Calculated properties

DFT (PBEsol) run on In3Ga2As4P (R3m) finished: elastic constant C44 = 28.79 GPa, Poisson's ratio (Hill average) = 0.278, Vickers hardness (empirical estimate) = 4.849 GPa, longitudinal speed of sound in a polycrystal = 4.429 km/s, transverse speed of sound in a polycrystal = 2.457 km/s, elastic Debye temperature = 277.1 K
r2SCAN meta-GGA run on InGaAl2O6 (R-3), [0001] axis strained uniaxially by +1% finished: energy relative to the unstrained cell = 0.900 meV/atom, uniaxial stress, positive in tension = 2.736 GPa
r2SCAN meta-GGA run on CoAl (P6/mmm) finished: lowest optical phonon at the zone centre (negative if imaginary) = 77.41 cm⁻¹
SCAN run on Pd5AlGe (P4/mmm) finished: density of states within about 0.2 eV of the Fermi level = 0.319 states/eV per atom
HSE06 hybrid DFT run on Co3Si (P63/mmc) finished: density of states within about 0.2 eV of the Fermi level = 0.478 states/eV per atom
r2SCAN meta-GGA run on RbK2AgO2 (I4/mmm) finished: hole mass (harmonic mean over directions) = 2.333 m_e
r2SCAN meta-GGA run on HfTaW2Mo4 (P4/mmm) finished: volume = 16.4 Å³ per atom
PET-MAD-S 1.6 (machine-learned potential) run on Na2CdZnF6 (Fm-3m) finished: lowest optical phonon at the zone centre (negative if imaginary) = -141.2 cm⁻¹
DFT (PBEsol) run on GaAs2 (Pa-3) (remark: without LO-TO splitting) finished: highest zone-center phonon frequency = 254 cm⁻¹
AM05 run on alpha-Ti, under biaxial strain of -2.4% in the (10-10) plane finished: lowest optical phonon at the zone centre (negative if imaginary) = 125.4 cm⁻¹
DFT (PBEsol) run on TiNbAu (P4/nmm), external pressure of 4 GPa finished: theoretical band gap = 0.00 eV
RS-DDH run on PbMgSSe (P63mc), external pressure of 1 GPa finished: theoretical smallest direct gap = 2.829 eV
GAM run on CaC2-type BaO2, [100] axis strained uniaxially by -3% finished: volume = 17.2 Å³ per atom [experiment: unstrained BaO2 (I4/mmm): volume = 16.52 Å³/atom (diffraction)]
rev-vdW-DF2 run on Hf2SnSTeSe4 (P1) finished: density of states within about 0.4 eV of the Fermi level = 0.348 states/eV per atom
DFT (PBEsol) run on PtGaGe (F-43m) finished: lowest optical phonon at the zone centre (negative if imaginary) = 163.1 cm⁻¹, electrons' mean free path at 300 K = 8.301 nm
rev-vdW-DF2 run on Sc4Nb4SnGe3 (I4mm) (remark: doubtful: it includes the strain energy of another functional's geometry) finished: energy of mixing from ScNbGe and ScNbSn in the P4/nmm structure = 16.56 meV/atom
DFT-LDA run on Ti6RhNi (Pm-3) finished: formation energy = -0.34 eV per atom
BLYP run on Lu2ZrN3 (P-3m1) finished: formation energy = -1.78 eV per atom
GAM run on LaTlO3 (P63/mmc) (remark: doubtful: it includes the strain energy of another functional's geometry) finished: formation energy = -1.84 eV per atom
r2SCAN meta-GGA run on ScInSSe (R3m) finished: elastic constant C13 = 11.15 GPa, elastic constant C33 = 54.36 GPa, elastic constant C44 = 11.95 GPa, Poisson's ratio (Hill average) = 0.244, longitudinal speed of sound in a polycrystal = 3.591 km/s, transverse speed of sound in a polycrystal = 2.089 km/s
HSE06 hybrid DFT run on La2AgCuSi2 (P-6m2) finished: lowest optical phonon at the zone centre (negative if imaginary) = 33.84 cm⁻¹
r2SCAN meta-GGA run on Cu4ZrTe4 (I-42m), cell parameters taken from Cu4TiTe4 finished: mean distance to the nearest neighbour = 2.598 Å, mean distance from the Zr site to its 10 nearest neighbours = 2.847 Å
PET-OMAD-S (machine-learned potential) run on InGa2Al3P6 (P3m1) (remark: without LO-TO splitting) finished: highest zone-center phonon frequency = 451 cm⁻¹
N12 run on CdSnPAs (I212121), -1% biaxial strain in the (100) plane finished: volume = 26.1 Å³ per atom
r2SCAN meta-GGA run on Sr5Ca3N4Se (Cm) finished: hole mass (harmonic mean over directions) = 0.659 m_e
PET-OMat-S (machine-learned potential) run on MgYIr4 (F-43m) finished: shear modulus (Hill average) = 70.12 GPa, Young's modulus (Hill average) = 188.0 GPa, elastic constant C11 = 252.9 GPa, elastic constant C12 = 168.1 GPa, elastic constant C44 = 98.21 GPa, Poisson's ratio (Hill average) = 0.341
PET-MAD-S 1.6 (machine-learned potential) run on PbGe3Si (Imm2), [010] axis strained uniaxially by +1.5% (remark: without LO-TO splitting) finished: highest zone-center phonon frequency = 432 cm⁻¹
r2SCAN meta-GGA run on Pd7Sn (Fm-3m) finished: formation energy = -0.27 eV per atom
LDA (VWN) run on CsAcS2 (P63/mmc) finished: theoretical band gap = 2.59 eV
HISS run on LaPdCuZn (R3m), -3.6% (11-20) biaxial strain, out-of-plane dimension fixed finished: density of states within about 0.2 eV of the Fermi level = 0.435 states/eV per atom, mean Fermi velocity = 6.366 10⁵ m/s, energy relative to the unstrained cell = 30.57 meV/atom, mean in-plane stress, positive in tension = -7.206 GPa
MACE-MPA-0 (machine-learned potential) run on PbSn2ZnSe4 (Cm) finished: shear modulus (Hill average) = 11.95 GPa, Young's modulus (Hill average) = 30.41 GPa, highest zone-centre vibration of the computed cell = 198.7 cm⁻¹, Poisson's ratio (Hill average) = 0.273, longitudinal speed of sound in a polycrystal = 2.541 km/s, transverse speed of sound in a polycrystal = 1.420 km/s
PET-OMat-S (machine-learned potential) run on AuAl3P4 (P3m1) finished: volume = 21.1 Å³ per atom